DFT results

At the r2SCAN meta-GGA level, the neutral niobium vacancy (VNb) (site 5 of 5) in TaNb14Mo (space group P4/mmm, tetragonal) (32-atom supercell) shows an average outward relaxation of the first-neighbor shell around the defect of -0.137 Å and a max. displacement of host atoms of 0.177 Å.
At the GGA-PBEsol level, the neutral sulfur vacancy (VS) in Mn3Sn2S2 (space group R-3m, rhombohedral) (28-atom supercell) shows an average outward relaxation of the first-neighbor shell around the defect of -0.029 Å and a max. displacement of host atoms of 0.147 Å.
At the GAM level, La substituting for Y in YRh2PtB (space group P2/m) (1 in 6) (remark: doubtful: it includes the strain energy of another functional's geometry) shows an energy of substitution of 0.42 eV.
At the HSE06 hybrid DFT level, the (010) SrPd2Al surface (space group Pmmn, orthorhombic) (t_film = 10.3 Å) (remark: doubtful) shows a near-Fermi-level density of states (DOS, window half-width ≈ 0.2 eV) of 0.262 states/eV per atom.
At the MACE-MPA-0 (machine-learned potential) level, hafnium substituting for scandium (HfSc) (next to 6 Cl) in Sc7BCl12 (space group R-3, rhombohedral) (1 of 14 replaced) shows an energy of substitution of 1.82 eV.
According to GGA-PBEsol, Zr substituting for Nb in HfNb2C3 (space group P-3m1) (1 in 8) has an energy of substitution of -0.63 eV.
According to MS-B86bl, Mg2Cd3S2Se3 (space group Cm, monoclinic) (remark: doubtful: it includes the strain energy of another functional's geometry) has a ΔE_f of -0.88 eV/atom.
At the r2SCAN meta-GGA level, the (100) Cs2HfCl4Br2 surface (space group C2/m, monoclinic) (t_film = 12.7 Å) shows an ionization potential of 6.35 eV.
According to SOGGA, the (11-20) YZnAsO surface (space group R-3m, rhombohedral) (t_film = 3.9 Å) has an ionization potential of 4.64 eV.
At the PBEsol+SOC level, Ni substituting for Li (site 2 of 2) in Li3AlGa2O6 (space group C2/m) (1 in 12) shows a net spin magnetization integrated over the cell of 0.997 μB, a maximum local spin moment of 0.896 μB and a maximum absolute site-resolved orbital moment m_orb of 0.068 μB.
According to MACE-MPA-0 (machine-learned potential), a neutral Cd vacancy (site 6 of 6) in Cd3STe2 (space group P3m1) (48-atom cell, from the pure elements) has a ΔE_f of 1.71 eV.
At the r2SCAN meta-GGA level, the (100) RbCaCl3 surface (space group I4/mcm, tetragonal) (t_film = 11.0 Å) shows a calculated band gap E_g of 5.56 eV.
At the DFT-LDA level, a neutral iron antisite on the phosphorus site (FeP) in Fe5GaP (space group P4/mmm, tetragonal) (28-atom supercell) shows a near-Fermi-level density of states (DOS, window half-width ≈ 0.4 eV) of 1.061 states/eV per atom, a near-E_F spin polarization of -29.97 %, a net spin magnetization integrated over the cell of 41.52 μB and a maximum local spin moment of 2.288 μB.
According to GGA-PBEsol, Mg4La2IrCu (space group Amm2, orthorhombic) has a near-Fermi-level density of states (DOS, window half-width ≈ 0.4 eV) of 0.597 states/eV per atom.
According to PET-OMAD-S (machine-learned potential), the (100) TaNbIn surface (space group I4mm, tetragonal) (t_film = 8.7 Å) has a γ_surf of 2.20 J m⁻².
According to r2SCAN meta-GGA, iron substituting for germanium (FeGe) in alpha-GeTe (Fe doping level: 3.7%) has an a-axis length of 4.174 Å, a c-axis length of 11.15 Å, an avg. dopant–NN distance (6 neighbors) of 2.973 Å and a relative variation of the volume per atom of 0.039 %.
According to r2SCAN meta-GGA, Cl substituting for O (6-fold site) in K3NO3 (space group I4cm) (1 in 12) has an energy of substitution of -1.27 eV.
According to HSE06 hybrid DFT, Pb substituting for In in a sheet of InGaSeTe (1 in 9) (remark: doubtful) has a net spin magnetization integrated over the cell of 1 μB.
According to DFT-LDA, tantalum substituting for titanium (TaTi) in a sheet of TiS2 (Ta doping level: 25%) has a work function Φ of 5.70 eV.
At the DFT-LDA level, Ag substituting for Pt in Pt2B (space group P63/mmc) (1 in 16) (remark: doubtful: it includes the strain energy of another functional's geometry) shows an energy of substitution of 0.67 eV.
At the r²SCAN+rVV10 level, AuSn (space group Pnma, orthorhombic) shows a ΔE_f of -0.12 eV/atom. In the lab, AuSn (P63/mmc) shows a formation enthalpy of -30.8 kJ/mol, or -0.1596 eV/atom (solution calorimetry).
At the r2SCAN meta-GGA level, the (110) Ti5Pt4Pd surface (space group P4/mmm, tetragonal) (t_film = 5.9 Å) shows an average distance from each atom to its closest neighbor of 2.615 Å, a slab thickness between the outermost nuclei of 4.502 Å and a shortest nearest-neighbor distance of 2.474 Å.
At the DFT-LDA level, the (11-20) Y2SnN surface (space group P63/mmc, hexagonal) (t_film = 8.7 Å) shows a work function Φ of 3.12 eV.
According to r2SCAN meta-GGA, the (11-20) surface of TaW2MoN4 (space group P-6m2) (7.1 Å film) has a γ_surf of 2.72 J m⁻².